Calculated properties

compound, space group, case, method, remark, result, measured
Cr3AlB4, Pmmm, -, r²SCAN, -, shear modulus 194 GPa; Young's modulus 451 GPa, -
barium manganese selenide BaMnSe2, #62, (101) slab, r2SCAN+rVV10, -, surface energy 0.55 J/m2, -
gallium tin selenide Ga4SnSe7, #7, -, phonons at Γ and the response to a field (r2SCAN+rVV10), -, "static permittivity, as AMSET was given it 15.0; polar phonon's effective energy 14 meV", -
intermetallic Zr2Co, #140, -, r²SCAN, -, density 7.18 g/cm³; energy above competing phases 46 meV/atom; cohesive energy 5.54 eV/atom; states at Fermi level 0.85 per eV per atom, -
pyrochlore Dy2Sn2O7, -, -, r²SCAN, -, lattice thermal conductivity in its best direction at 300 K by the Boltzmann equation in r2SCAN 3.45 W/(m K), -
titanium tin nitride Ti3SnN, #63, -, r²SCAN, -, formation energy -1.08 eV/atom, -
BaPbSi2O6, #4, -, an optimally tuned hybrid (PBE-based), -, tuned share of exact exchange at short range 34.4 %; spread of the Wannier function that it's tuned on 1.38 Å², -
RhSbS, #198, -, HSE06, -, "least vertical distance from the electrons' band to the next, near its edge, in HSE06, up to 5 eV 0.00 eV; limited density-of-states mass of the electrons in HSE06 4.385 mₑ", -
intermetallic Zr5InBi3, #193, -, r2SCAN+rVV10, -, bulk modulus 107 GPa, -
bismuth manganese scandium oxide Bi4Mn3ScO12, #5, -, r²SCAN, -, bulk modulus 99 GPa, -
Zn2SnSe4, I-42m, -, r2SCAN+rVV10, -, lattice thermal conductivity in its best direction at 300 K by the Boltzmann equation in r2SCAN 7.16 W/(m K), -
Ti3Zn2Al2, I4/mmm, (001) surface, r²SCAN, -, surface energy 1.36 J/m2, -
intermetallic AuPb3, #121, -, linear response in r2SCAN, -, electron-phonon coupling λ in r2SCAN 1.33, -
SmCo9Si4, I4/mcm, -, r²SCAN, 4f moments left out, largest atomic moment 1.65 μB; magnetisation 0.69 T; size of the spin polarisation at Fermi level 53 %; lead of parallel spins over the best other order 21 meV per magnetic atom, "saturation moment per atom = 0.1085 μB (2 K, magnetisation at 6 T)"
AuI, P42/ncm, -, "a photodiode's simulation (drift-diffusion, with HSE06's gap and AMSET on r2SCAN's bands)", -, photodiode bandwidth 2.54 GHz; bandwidth-efficiency product 2.54 GHz; saturation current density 94.3 A/cm²; quantum efficiency at 355 nm 100 %, -
PrCuZn, Pnma, -, "r2SCAN, harmonic", -, "lowest optical phonon at Γ (negative if imaginary) by r2SCAN 49 cm⁻¹; highest phonon at Γ without the LO shift by r2SCAN 178 cm⁻¹; lowest phonon among the waves that double the cell (negative if imaginary) by r2SCAN 25 cm⁻¹; most imaginary phonon (negative, or 0 if there is none) by r2SCAN 0 cm⁻¹; top of the phonon spectrum by r2SCAN 178 cm⁻¹; mean phonon frequency by r2SCAN 112 cm⁻¹", -